Computed values

Cs2MnO3 in C2/m was studied in r²SCAN+U, where its largest atomic moment equals 2.27 μB, its magnetisation equals 0.00 T and its lead of parallel spins over the best other order equals -99 meV per magnetic atom.
Within r2SCAN meta-GGA, KMn2(CN2)N in P4/mmm is found to have a largest atomic moment of 3.76 μB, a magnetisation of 0.00 T and a lead of parallel spins over the best other order of -283 meV per magnetic atom.
Cs8Co2Se6I3 in Cm, monoclinic was studied in r²SCAN+rVV10, where its largest atomic moment equals 2.30 μB, its magnetisation equals 0.00 T and its lead of parallel spins over the best other order equals -173 meV per magnetic atom.
CdVO3 in Cmcm, orthorhombic was studied in r2SCAN meta-GGA, where its largest atomic moment equals 0.71 μB, its magnetisation equals 0.00 T and its lead of parallel spins over the best other order equals -1 meV per magnetic atom. In the lab, CdVO3 (Pnma) shows a net moment of 0.2 μB/atom (roughly, at 2 K, by SQUID magnetometry, on a polycrystal).
potassium iron(II) fluoride (KFeF3) in I4/mcm, tetragonal was studied in r²SCAN+U, where its largest atomic moment equals 3.42 μB, its magnetisation equals 0.00 T and its lead of parallel spins over the best other order equals -37 meV per magnetic atom. In the lab, KFeF3 (Pm-3m) shows an ordered moment of 4.42 μB (for Fe).
Within r2SCAN meta-GGA, Na3Gd2Ir2O8 in P2, monoclinic is found to have a largest atomic moment of 6.82 μB and a magnetisation of 0.06 T.
Ca2CuO2Br2 in I4/mmm was studied in r²SCAN+rVV10, where its largest atomic moment equals 0.50 μB, its magnetisation equals 0.00 T and its lead of parallel spins over the best other order equals -88 meV per magnetic atom.
Within r²SCAN+U, K2FeF5 in C2/m is found to have a largest atomic moment of 4.03 μB, a magnetisation of 0.00 T and a lead of parallel spins over the best other order of -39 meV per magnetic atom. Experimentally, K2FeF5 (Pna21) has an ordered moment of 3 μB (for Fe, neutron diffraction).
Within r²SCAN+rVV10, RbMnP in P4/nmm, tetragonal is found to have a largest atomic moment of 3.91 μB, a magnetisation of 0.00 T and a lead of parallel spins over the best other order of -440 meV per magnetic atom. In experiments on RbMnP (P4/nmm), the ordered moment is 3.87 μB (powder, for Mn, 12.5 K, neutron diffraction).
CaFeF5 in C2/c, monoclinic was studied in DFT (PBE), where its largest atomic moment equals 3.85 μB, its magnetisation equals 0.00 T and its lead of parallel spins over the best other order equals -71 meV per magnetic atom.
LiV2F6 in R3, rhombohedral was studied in r²SCAN+U, where its largest atomic moment equals 2.15 μB, its magnetisation equals 0.55 T and its lead of parallel spins over the best other order equals 3 meV per magnetic atom.
Within r2SCAN meta-GGA, Mn4H7 in P-43m, cubic is found to have a largest atomic moment of 2.81 μB, a magnetisation of 2.03 T, a size of the spin polarisation at Fermi level of 65 % and a lead of parallel spins over the best other order of 75 meV per magnetic atom.
Within r2SCAN meta-GGA, EuAlH5 in P21 is found to have a largest atomic moment of 6.68 μB, a magnetisation of 1.18 T and a lead of parallel spins over the best other order of 4 meV per magnetic atom.
Within r2SCAN meta-GGA, LiAlVO3 in C2/m is found to have a largest atomic moment of 2.06 μB, a magnetisation of 0.00 T and a lead of parallel spins over the best other order of -326 meV per magnetic atom.
Within r2SCAN meta-GGA, Pr2Fe3Co6Si9 in Cmmm, orthorhombic (remark: 4f moments left out; the magnetic order is undecided) is found to have a largest atomic moment of 2.94 μB, a magnetisation of 0.38 T, a size of the spin polarisation at Fermi level of 56 % and a lead of parallel spins over the best other order of 1 meV per magnetic atom.
Within DFT (PBE), Y2CrTe4 in P2/m, monoclinic is found to have a largest atomic moment of 3.63 μB, a magnetisation of 0.21 T, a size of the spin polarisation at Fermi level of 94 % and a lead of parallel spins over the best other order of 4.5 meV per magnetic atom.